tetragonal lanthanum tetraboride (space group P4/mbm) | MACE-MPA-0 (a learned potential that was trained on PBE), at its own relaxed structure and not DFT's | volume 11 Å³/atom; vs measured: volume = 11.21 Å³/atom (diffraction)
cochromite (cobalt chromite), at the r2SCAN+D4 geometry | HSE (remark: on the structure from r²SCAN+D4, of the electrons alone, at long wavelengths) | refractive index 2.18 | birefringence 0.000
cubic perovskite rubidium cobalt fluoride | PBE0 | lattice constant a 4.142 Å; vs measured: a = 4.13 Å
alpha-MnAs (space group P63/mmc) | r2SCANh | energy of formation -0.5 eV/atom; vs measured: formation enthalpy = -57.3 kJ/mol (kaneite, single crystal, 298.15 K)
tetragonal ZrAu₂ (space group I4/mmm) | BLYP | volume 20 Å³/atom
cubic Laves phase LuFe₂ | GGA-PBE | energy of formation -0.2 eV/atom
cubic mercury chromium selenide (space group Fd3̄m) | B3LYP | theoretical least direct gap 0.98 eV; vs measured: band gap = 0.3 eV (20 K, ARPES)
filled skutterudite PrFe₄P₁₂ | PBE+D3 | lattice constant a 7.733 Å; vs measured: a = 7.813 Å (diffraction)
beta-Ga2O3 (space group C2/m) | r²SCAN | energy of formation -2.1 eV/atom; vs measured: formation enthalpy = -2.237 eV/atom
orthorhombic potassium trihydrogen selenite (space group Pbcn), based on the r²SCAN-rVV10 crystal structure | G0W0@HSE06 | theoretical band gap 8.0 eV; vs measured: optical gap = 4.88 eV (single crystal, 293 K, optical absorption edge)
Zn3As2 (space group P42/nmc), on the r2SCAN structure | GLLB-SC | theoretical band gap 0.0 eV; vs measured: Zn3As2 (α): band gap = 0.93 eV (298 K)
chalcocyanite (copper sulfate) | revPBE+D3 | static permittivity 12; vs measured: static permittivity = 10.3 (298 K, at 60 MHz)
C15 LaPt₂ | DFT-LDA | lattice constant a 7.695 Å; vs measured: a = 7.755 Å (diffraction)
rocksalt chromium nitride | HSEsol | bulk modulus 292 GPa; vs measured: bulk modulus = 257 GPa (powder, 300 K, synchrotron X-ray diffraction in a large-volume press)
omega-tungsten diboride | GGA-PBEsol | lattice constant a 3.000 Å | lattice constant c 13.947 Å; vs measured: a = 2.983, c = 13.879 Å (diffraction)
tetragonal Fe₂Ge₃ (space group P4̄c2) | r2SCAN+D3 | volume 14 Å³/atom